1. A15 Mo3Ga, (100) facet: the study of adsorption in HSE06 (starting from r2SCAN's structures) H adsorption energy (HSE06) -1.10 eV
2. karrooite (MgTi2O5) (space group Cmcm), (023) surface: r2SCAN surface energy γ 0.87 J m-2
3. SrNbO3 (strontium niobium oxide) (space group Pnma), He_i: r2SCAN He binding energy (one added atom) -1.47 eV, effective volume of one added helium atom 4.2 Å3, change in total magnetization of the cell upon insertion of one He atom 0.00 μB
4. intermetallic Ca3Pd6Bi5 (space group Immm), (001) facet: r2SCAN work function 3.69 eV
5. trinickel silicide (space group I4/mmm): r2SCAN bulk modulus K 238 GPa
6. MgIr2Si (magnesium iridium silicide) (space group Fm-3m): r2SCAN elongation of the equilibrium morphology 1, flatness of the equilibrium crystal habit 1, largest {hkl} Wulff area fraction 100 %, ⟨γ⟩_Wulff 1.285 J m-2, formation energy E_f of 5 nm NPs -0.448 eV atom⁻¹, Wadell sphericity of the Wulff polyhedron 0.91
7. intermetallic Zr6CuBi2 (space group P-62m), (11-21) facet: r2SCAN surface energy γ 1.52 J m-2
8. NiSb2O4 (space group P42/mbc): r2SCAN+U D_calc 5.75 g cm⁻³
9. silicon dioxide (space group Cm): r2SCAN+rVV10 mean atomic volume 18.3 A^3/atom; vs lab value: volume 18.43 Å³/atom (298 K, diffraction)
10. intermetallic CaMg4Zn (space group Pmma): r2SCAN mean formation energy of a set of vacancies 0.87 eV
11. La2HfN3 (lanthanum hafnium nitride) (space group C2/c): r2SCAN computed energy band gap 0.00 eV
12. Mo31SbO48 (space group R3): r2SCAN+U formation enthalpy -1.89 eV atom⁻¹